DFT results

RbKH2 (rubidium potassium hydride) (R-3m, #166), neutral rubidium vacancy defect, 28-atom cell; PBE; total spin moment m_s of the cell: 1 μB; largest on-site spin moment: 0.029 μB
AlInAsSb (P3m1, #156), neutral arsenic vacancy defect, 36-atom cell; LDA; mean density of states in a window of roughly ±0.4 eV centred on E_F: 0.194 states/eV per atom
Ba2ZrSnO6 (barium zirconium tin oxide) (P4/mmm, #123), phosphorus incorporated on the oxygen sublattice (next to 2 Zr), 1 in 24; PBEsol; calculated largest energy gap near the Fermi level: 0.575 eV; calculated E_LUMO − E_HOMO: 0.000 eV; vs measured: undoped BaZr0.5Sn0.5O3 (alloy, Pm-3m): band gap = 4.2 eV (UV-vis diffuse reflectance at room temperature)
InGaS3 (P1), Sn substituting for In (4-fold site), 1 in 6; PET-OMat-S (machine-learned potential); ΔE_sub: 0.8 eV
GaCuPCl (R3m, #160), (11-20) face, 3.9 Å film; PBE; specific surface energy: 0.3 J/m^2
Sn2GeSiO8 (Pmmm, #47), bismuth incorporated on the tin sublattice (site 2 of 2), 1 in 8; PBE; calculated largest energy gap near the Fermi level: 0.714 eV; calculated E_LUMO − E_HOMO: 0.000 eV
Ga2InP2As (P3m1, #156), germanium incorporated on the phosphorus sublattice (next to 3 Ga and 1 In), 1 in 8; PET-OMat-S (machine-learned potential); ΔE_sub: 1.0 eV
chalcopyrite cadmium germanium arsenide; r2SCAN+D3(BJ)-ATM; volume: 25 Å³/atom